LiCN (No. 186) / r²SCAN (remark: without LO-TO splitting) / highest Γ-point phonon frequency 2158 cm^-1
Sr(OH)2·H2O (No. 7) / r²SCAN+rVV10 (remark: without LO-TO splitting) / highest Γ-point phonon frequency 3742 cm^-1
BSF (P3m1) / r²SCAN+rVV10 (remark: without LO-TO splitting) / highest Γ-point phonon frequency 1238 cm^-1
SbAsCl2F6 (No. 59) / r²SCAN+D4 (remark: without LO-TO splitting) / highest Γ-point phonon frequency 669 cm^-1
NaBC (No. 194) / r²SCAN+rVV10 (remark: without LO-TO splitting) / highest Γ-point phonon frequency 1075 cm^-1
AlHTe (No. 31) / HSE06 (remark: without LO-TO splitting) / highest Γ-point phonon frequency 1927 cm^-1
LiBO2 (No. 33) / HSE06 (remark: without LO-TO splitting) / highest Γ-point phonon frequency 1144 cm^-1
Cu3Na2KTe3 (No. 187) / r²SCAN+rVV10 (remark: without LO-TO splitting) / highest Γ-point phonon frequency 192 cm^-1
AlRb6Sb3 (No. 11) / r²SCAN+rVV10 (remark: without LO-TO splitting) / highest Γ-point phonon frequency 331 cm^-1
PN2H (No. 19) / r²SCAN (remark: without LO-TO splitting) / highest Γ-point phonon frequency 3417 cm^-1
LiNiF3 (R3c) / PBE+U (remark: without LO-TO splitting) / highest Γ-point phonon frequency 476 cm^-1
AlOCl (No. 59) / HSE06+D3 (remark: without LO-TO splitting) / highest Γ-point phonon frequency 832 cm^-1
GaSO4F (No. 8) / r²SCAN+rVV10 (remark: without LO-TO splitting) / highest Γ-point phonon frequency 1164 cm^-1
HgS (Pnma) / r²SCAN+rVV10 (remark: without LO-TO splitting) / highest Γ-point phonon frequency 341 cm^-1; vs lab value: HgS (cinnabar, P3121): highest zone-centre phonon 347.6 cm⁻¹ (powder, Raman spectroscopy)
Tl4CsF5 (No. 11) / r²SCAN (remark: without LO-TO splitting) / highest Γ-point phonon frequency 322 cm^-1
GaIn3Br4 (No. 25) / r²SCAN+rVV10 (remark: without LO-TO splitting) / highest Γ-point phonon frequency 149 cm^-1
PtC2O2Cl2 (No. 63) / r²SCAN+D4 (remark: without LO-TO splitting) / highest Γ-point phonon frequency 2208 cm^-1
Pb3C2O6F2 (No. 5) / r²SCAN+rVV10 (remark: without LO-TO splitting) / highest Γ-point phonon frequency 1462 cm^-1
Cu4CaSrS4 (No. 164) / r²SCAN+rVV10 (remark: without LO-TO splitting) / highest Γ-point phonon frequency 342 cm^-1
Ca4SbAsO (No. 107) / r²SCAN+rVV10 (remark: without LO-TO splitting) / highest Γ-point phonon frequency 390 cm^-1
InScO3 (No. 148) / r²SCAN (remark: without LO-TO splitting) / highest Γ-point phonon frequency 632 cm^-1
Zn4Te3S (No. 215) / r²SCAN+rVV10 (remark: without LO-TO splitting) / highest Γ-point phonon frequency 262 cm^-1
BaLi4Te3 (No. 123) / r²SCAN (remark: without LO-TO splitting) / highest Γ-point phonon frequency 387 cm^-1
HoO(OH) (Pmn21) / PBEsol (remark: without LO-TO splitting) / highest Γ-point phonon frequency 3567 cm^-1